First-principles data

We ran r2SCAN on anhydrite II (CaSO4) (remark: without LO-TO splitting) and found that its highest optical phonon frequency at Γ is 1152 cm⁻¹. Experiment gives CaSO4 (Cmcm) a highest zone-centre phonon of 1160 cm⁻¹ (Raman). We ran PBEsol on CsH2PO3Te (Cm) (remark: without LO-TO splitting) and found that its highest optical phonon frequency at Γ is 2422 cm⁻¹. We ran PET-MAD-S 1.6 (machine-learned potential) on wurtzite ZnSe (P63mc) (+3% biaxial strain in the (0001) plane, other dimensions held) (remark: without LO-TO splitting) and found that its highest optical phonon frequency at Γ is 197 cm⁻¹. In experiments on unstrained ZnSe (zincblende, F-43m), the highest zone-centre phonon is 207 cm⁻¹ (Raman scattering). We ran GFN1-xTB (tight binding) on an atomically thin sheet of PtS2 (remark: without LO-TO splitting) and found that its highest optical phonon frequency at Γ is 325 cm⁻¹. When Sn2Pt (Fm-3m) (at the lattice parameters of PtAl2) is calculated with PBE (remark: without LO-TO splitting), the highest optical phonon frequency at Γ is 229 cm⁻¹. When 2H-MoTe2 (P63/mmc) (-1% (0001) biaxial strain) is calculated with rev-vdW-DF2 (remark: without LO-TO splitting), the highest optical phonon frequency at Γ is 286 cm⁻¹. As measured, unstrained MoTe2 (P63/mmc) has a highest zone-centre phonon of 290 cm⁻¹ (micro-Raman). We ran PBE+D3(BJ) on MoSSe (P-6m2) (-0.8% (0001) biaxial strain) (remark: without LO-TO splitting) and found that its highest optical phonon frequency at Γ is 459 cm⁻¹. In experiments on MoSSe (Janus 2H-type monolayer, P3m1), the highest zone-centre phonon is 444 cm⁻¹ (monolayer, 10 K, Raman). We ran PET-OMat-S (machine-learned potential) on Pt5Ni3Ge2Si6 (Pm) (remark: without LO-TO splitting) and found that its highest optical phonon frequency at Γ is 407 cm⁻¹. We ran PET-OMat-S (machine-learned potential) on ordered In0.4Ga0.6N (R3m) (remark: without LO-TO splitting) and found that its highest optical phonon frequency at Γ is 665 cm⁻¹. When an atomically thin sheet of PtSSe is calculated with SevenNet-0 (machine-learned potential) (remark: without LO-TO splitting), the highest optical phonon frequency at Γ is 267 cm⁻¹. We ran MACE-MPA-0 (machine-learned potential) on Ga2GeSiO7 (Cm) (remark: without LO-TO splitting) and found that its highest optical phonon frequency at Γ is 1001 cm⁻¹. We ran GFN1-xTB (tight binding) on zinc-blende CuCl (remark: without LO-TO splitting) and found that its highest optical phonon frequency at Γ is 218 cm⁻¹. When it is measured, the highest zone-centre phonon is 166 cm⁻¹ (4.2 K, inelastic neutron scattering). We ran PET-OMat-S (machine-learned potential) on CaFCl (P4/nmm) (on the lattice of SrFCl) (remark: without LO-TO splitting) and found that its highest optical phonon frequency at Γ is 286 cm⁻¹. We ran r2SCAN on β-PtO2 (Pnnm) (+2.4% biaxial strain in the (001) plane, other dimensions held) (remark: without LO-TO splitting) and found that its highest optical phonon frequency at Γ is 658 cm⁻¹. When unstrained PtO2 (α, P-3m1) is measured, the highest zone-centre phonon is 560 cm⁻¹ (Eg, highest of Raman-active modes only, Raman scattering). When an atomically thin sheet of TiSSe is calculated with PBEsol (remark: without LO-TO splitting), the highest optical phonon frequency at Γ is 370 cm⁻¹. When SnGe2SiO8 (Pmmm) is calculated with rigid-ion Morse (force field) (remark: without LO-TO splitting), the highest optical phonon frequency at Γ is 978 cm⁻¹. We ran PBEsol on MgIn (Pm-3m) (remark: without LO-TO splitting) and found that its highest optical phonon frequency at Γ is 176 cm⁻¹. When SnTiSr2O6 (Fm-3m) is calculated with PBEsol (remark: without LO-TO splitting), the highest optical phonon frequency at Γ is 819 cm⁻¹. We ran MACE-MPA-0 (machine-learned potential) on MgAl2PbO6 (P4/mmm) (remark: without LO-TO splitting) and found that its highest optical phonon frequency at Γ is 705 cm⁻¹. When Y2F3Cl3 (P-6m2) is calculated with PBEsol (remark: without LO-TO splitting), the highest optical phonon frequency at Γ is 382 cm⁻¹. We ran PBE on Al3Ag (Pm-3m) (at the lattice parameters of CuAl3) (remark: without LO-TO splitting) and found that its highest optical phonon frequency at Γ is 332 cm⁻¹. When cubic TaKO3 (uniaxial [111] strain of -4.5%) is calculated with r2SCAN (remark: without LO-TO splitting), the highest optical phonon frequency at Γ is 573 cm⁻¹. When unstrained TaKO3 (Pm-3m) is measured, the highest zone-centre phonon is 543 cm⁻¹ (powder, 300 K, infrared reflectivity). We ran SevenNet-0 (machine-learned potential) on InLiF2 (P4/mmm) (remark: without LO-TO splitting) and found that its highest optical phonon frequency at Γ is 132 cm⁻¹. We ran PBEsol on B4 MgSe (remark: without LO-TO splitting) and found that its highest optical phonon frequency at Γ is 289 cm⁻¹.